{"formula": "NbWCoCu", "sg": "Pmm2", "xc": "r2SCAN meta-GGA", "average volume per atom [A^3/atom]": 13.7}
{"formula": "HfTiMo2O10", "sg": "P-1", "xc": "r2SCAN+D3(BJ)", "average volume per atom [A^3/atom]": 14.6}
{"formula": "MgCd2Te3", "sg": "Cc", "xc": "HSE06 hybrid DFT", "average volume per atom [A^3/atom]": 34.8}
{"formula": "Fe5Ga4Si", "sg": "P4/mmm", "xc": "PET-OMat-S (machine-learned potential)", "average volume per atom [A^3/atom]": 11.8}
{"formula": "Cs2KRbTe6", "sg": "Cm", "xc": "r2SCAN meta-GGA", "average volume per atom [A^3/atom]": 43.7}
{"formula": "MnGe4Te5", "sg": "I4", "xc": "PET-OMat-S (machine-learned potential)", "remark": "not the ground state", "average volume per atom [A^3/atom]": 27.3}
{"formula": "MnFe6", "sg": "C2/m", "case": "+3% uniaxial strain along [010]", "xc": "r2SCAN meta-GGA", "remark": "not the ground state; doubtful: it relaxed to a cell whose proportions differ from the given one's by over 8%", "average volume per atom [A^3/atom]": 12.6}
{"formula": "Xe (xenon)", "sg": "P63/mmc", "case": "8 GPa", "xc": "HSE06+D3", "average volume per atom [A^3/atom]": 37.1}
{"formula": "Al7Mn2", "sg": "C2/m", "xc": "PET-OMat-S (machine-learned potential)", "average volume per atom [A^3/atom]": 14.4}
{"formula": "alpha-trizinc diphosphide", "case": "15 GPa", "xc": "r2SCAN meta-GGA", "average volume per atom [A^3/atom]": 15.8, "experimental value": "Zn3P2 (P42/nmc) at ambient pressure: volume = 18.59 Å³/atom (diffraction)"}
{"formula": "Sc2VAsO8", "sg": "I-4", "case": "-1% uniaxial strain along [001]", "xc": "r2SCAN meta-GGA", "average volume per atom [A^3/atom]": 10.4}
{"formula": "NiCo2Ge2", "sg": "P4/mbm", "xc": "MACE-MPA-0 (machine-learned potential)", "average volume per atom [A^3/atom]": 12.2}
{"formula": "Pd3Cd", "sg": "P63/mmc", "xc": "r2SCAN meta-GGA", "average volume per atom [A^3/atom]": 15.9}
{"formula": "Cr5B3", "sg": "I4/mcm", "case": "12 GPa", "xc": "r2SCAN meta-GGA", "average volume per atom [A^3/atom]": 8.7, "experimental value": "Cr5B3 (I4/mcm) at ambient pressure: volume = 9.91 Å³/atom (diffraction)"}
{"formula": "AgAuSiSSe2", "sg": "P21", "xc": "HSE06 hybrid DFT", "remark": "doubtful: the cells may differ in a second way, such as a distortion that only some of them made, so their differences needn't come from the stated change", "average volume per atom [A^3/atom]": 28.4}
{"formula": "KRbCd2Co2Cl12", "sg": "C2", "xc": "DFT (PBEsol)", "average volume per atom [A^3/atom]": 27.2}
{"formula": "CaMnF6", "sg": "C2/m", "xc": "HSE06 hybrid DFT", "average volume per atom [A^3/atom]": 15.9}
{"formula": "CoNi2", "sg": "C2/m", "xc": "PET-OMat-S (machine-learned potential)", "average volume per atom [A^3/atom]": 10.8}
{"formula": "Hf2NbS5Te", "sg": "Cm", "case": "-1.5% uniaxial deformation along [100]", "xc": "r2SCAN+D3(BJ)", "average volume per atom [A^3/atom]": 22.5}
{"formula": "Au2NiIn", "sg": "I4/mmm", "xc": "r2SCAN meta-GGA", "average volume per atom [A^3/atom]": 16.4}
{"formula": "ZnTe (zinc telluride)", "sg": "P6422", "case": "(11-20)-plane biaxial strain: -2.4%", "xc": "WC", "average volume per atom [A^3/atom]": 25.1, "experimental value": "unstrained ZnTe (F-43m): volume = 28.22 Å³/atom (diffraction)"}
{"formula": "LuHf2NbO8", "sg": "I-4m2", "xc": "HSE06 hybrid DFT", "average volume per atom [A^3/atom]": 13.3}
{"formula": "Ca2Au2AsSb", "sg": "P3m1", "case": "(0001)-plane biaxial strain: +1%", "xc": "DFT (PBEsol)", "average volume per atom [A^3/atom]": 22.8}
{"formula": "AgNi2IO6", "sg": "R3", "case": "(0001)-plane biaxial strain: -2%", "xc": "r2SCAN meta-GGA", "remark": "not the ground state", "average volume per atom [A^3/atom]": 11.3}
{"formula": "YLu2Au3", "sg": "P4/mmm", "xc": "PET-OMAD-S (machine-learned potential)", "average volume per atom [A^3/atom]": 21.6}
{"formula": "ST12 elemental silicon", "xc": "optPBE-vdW", "average volume per atom [A^3/atom]": 18.7, "experimental value": "Si (Fd-3m): volume = 20.02 Å³/atom (298 K, diffraction)"}
{"formula": "NaCl-type zirconium monosulfide", "xc": "r2SCAN meta-GGA", "average volume per atom [A^3/atom]": 17.8, "experimental value": "ZrS (P4/nmm): volume = 19.88 Å³/atom (diffraction)"}
{"formula": "LiCa2RuO6", "sg": "I4/m", "case": "+1.6% uniaxial deformation along [110]", "xc": "r2SCAN meta-GGA", "average volume per atom [A^3/atom]": 11.1}
{"formula": "orthorhombic tridymite (silicon(IV) oxide)", "sg": "C2221", "case": "+2% uniaxial deformation along [100]", "xc": "non-SCC DFTB (tight binding)", "average volume per atom [A^3/atom]": 14.3, "experimental value": "unstrained SiO2 (C2221): volume = 15.08 Å³/atom (diffraction)"}
{"formula": "FrAuCu2S2", "sg": "C2/m", "xc": "BEEF-vdW", "average volume per atom [A^3/atom]": 31.3}
{"formula": "In7Te", "sg": "Fm-3m", "case": "-1.5% uniaxial deformation along [110]", "xc": "MACE-MPA-0 (machine-learned potential)", "average volume per atom [A^3/atom]": 28.3}
{"formula": "IrB", "sg": "Cmcm", "case": "+1.5% biaxial strain in the (010) plane", "xc": "MACE-MPA-0 (machine-learned potential)", "average volume per atom [A^3/atom]": 11.4}